{"formula": "CaSnO₃", "sg": "R3̄, rhombohedral", "xc": "r2SCAN", "theoretical band gap Eg [eV]": 3.74, "observed": "band gap 4.4 eV (powder, optical absorption)"}
{"formula": "GaPSe₃Te", "sg": "P1, triclinic", "xc": "HSE06", "theoretical band gap Eg [eV]": 1.52}